Simulation summary

We ran PET-OMAD-S (machine-learned potential) on white tin (tin) (-1.6% biaxial strain parallel to (001)) and found that its cell volume per atom is 26.2 Å^3/atom. In experiments on unstrained Sn (I41/amd), the volume is 27.05 Å³/atom (diffraction).
When lithia (Fm3̄m, cubic) (under +0.75% shear between [001] and [110]) is calculated with DFT (PBEsol), the lowest ω_opt(Γ) (< 0 if imaginary) is 438.3 cm⁻¹.
We ran DFT-LDA on 3C-silicon carbide and found that its cell volume per atom is 10.1 Å^3/atom. Measurements on it find a volume of 10.35 Å³/atom (diffraction).
When GaAlN₂ (P3m1, trigonal) (+1% biaxial strain parallel to (0001)) is calculated with HSE06@PBE, the computed energy gap is 4.11 eV.